Calculated properties

Crystal  Space group  System  Functional  Remark  Result  expt.
Mo₃Nb₃Ti₂  Pmm2  (010) in-plane biaxial strain of +1.2%  PET-MAD-S 1.6 (machine-learned potential)  -  strain-induced change in total energy 2.497 meV/atom; mean biaxial stress (tension positive) 1.920 GPa  -
Bi₂Te₃  R3̄m  -  PBE+D3(BJ)  -  a 4.378 Å; cell length c 30.20 Å; density ρ 7.957 g/cm^3; average nearest-neighbor distance ⟨d_NN⟩ 3.100 Å; min. Te–1NN distance 3.066 Å; maximum distance from Te to its first-shell neighbors 3.235 Å  a = 4.38, c = 30.36 Å (trigonal, layered), density = 7.862 g/cm³ (tellurobismuthite, Bi2Te2S type, 298 K, X-ray diffraction)
ZnMg₃S₃Se  Pmm2  under biaxial strain of -3% in the (001) plane, other dimensions fixed  DFT-PBEsol  -  calculated direct gap E_g,dir 2.715 eV  -
CoTiTe₄  P2/m  -  r2SCAN+rVV10  -  calculated band gap 0.00 eV  -
ReSb4  P-1  +1% biaxial strain in the (100) plane, other dimensions held  DFT-PBE  -  electronic density of states near the Fermi level (within about 0.2 eV) 0.368 states/eV per atom  -
Al₂CoNb  I4̄m2  -  DFT-PBEsol  -  electronic density of states near the Fermi level (within about 0.2 eV) 0.766 states/eV per atom; mean magnitude of the group velocity on the Fermi surface 2.691 10⁵ m/s  -
CdAg₃  P6₃/mmc  ε_[0001] = -0.75%, uniaxial  DFT-PBE  -  electronic density of states near the Fermi level (within about 0.2 eV) 0.222 states/eV per atom; strain-induced change in total energy 0.565 meV/atom; tension-positive uniaxial stress -1.094 GPa  -
SiO₂  P6₃22  (0001) in-plane biaxial strain of -1.2%  Tersoff (force field)  -  strain-induced change in total energy 1.779 meV/atom; mean biaxial stress (tension positive) -1.455 GPa  -
Zn₂HgCd₅Se₈  P3m1  ε = +2% along [0001], all other strain components zero  PBE+D3(BJ)  -  calculated direct gap E_g,dir 0.215 eV  -
NbSSe  -  2D sheet  DFT (LDA)  -  electronic density of states near the Fermi level (within about 0.2 eV) 0.890 states/eV per atom  -
TaVO4  Pmn21  on the lattice of TaNbO4  DFT-PBEsol  -  magnetic moment 0.31 Bohr magnetons per atom  -
CuW  R3̄m  (0001) in-plane biaxial strain of -0.75%  SevenNet-0 (machine-learned potential)  -  atomic volume 14.5 Å^3/atom  -
HgZnMg₂STe₃  Pmm2  (001) in-plane biaxial strain of +1%  DFT-PBEsol  -  hole effective mass m_h* harmonically averaged over directions 0.531 m_0; strain-induced change in total energy 0.745 meV/atom; mean biaxial stress (tension positive) 0.421 GPa  -
MnIr₃N  Pm3̄m  -  PW91  not the ground state  magnetic moment 0.94 Bohr magnetons per atom  -
stannite HgCu₂GeS₄  -  ε_[110] = +1.5%, uniaxial  DFT-r2SCAN  -  a 5.552 Å; cell length c 10.38 Å; density ρ 5.484 g/cm^3; average nearest-neighbor distance ⟨d_NN⟩ 2.307 Å; min. Ge–1NN distance 2.253 Å; maximum distance from Ge to its first-shell neighbors 2.257 Å  unstrained HgCu2GeS4 (low-temperature tetragonal, I-42m): density = 5.5339 g/cm³ (calculated from X-ray cell); unstrained HgCu2GeS4 (I-42m): a = 5.49 Å
YH₂F  P4/mmm  at a pressure of 3 GPa  PET-MAD-S 1.6 (machine-learned potential)  -  atomic volume 18.5 Å^3/atom  -
ScP₂S₄I  P4/mmm  at a pressure of 4.5 GPa  PBEsol+SOC  -  electronic density of states near the Fermi level (within about 0.2 eV) 0.276 states/eV per atom  -
Cu₆NiPt  P4/mmm  (001) in-plane biaxial strain of +4.5%  EAM (force field)  -  atomic volume 12.0 Å^3/atom  -
ordered PbGe₀.₇₅Sn₀.₂₅  Pmm2  -  LAK  -  atomic volume 36.2 Å^3/atom  -
CrNb₃N₄  Imm2  at a pressure of 6 GPa  DFT-PBEsol  -  maximum distance from Nb to its first-shell neighbors 2.233 Å; ΔV/V_0 -1.704 %  -
Ga₄TeSeS₂  P3m1  -  PBE+D3(BJ)  -  modulus of rigidity (Hill average) 19.66 GPa; E_Hill 48.89 GPa; elastic stiffness c11 92.55 GPa; elastic stiffness c12 24.18 GPa; elastic stiffness c13 11.21 GPa  -
TaBi₂SbO₈  Cm  -  DFT-PBEsol  -  calculated direct gap E_g,dir 3.037 eV  -
CdBr₂  -  2D sheet, biaxially strained in plane by +0.75%  DFT-PBE  -  lowest zone-center optical phonon frequency (negative if imaginary) 67.60 cm⁻¹  -
Hg₂CdZnS₂Te₂  P3m1  (0001) in-plane biaxial strain of +1%  PET-OMat-S (machine-learned potential)  -  strain-induced change in total energy 1.362 meV/atom; mean biaxial stress (tension positive) 0.729 GPa  -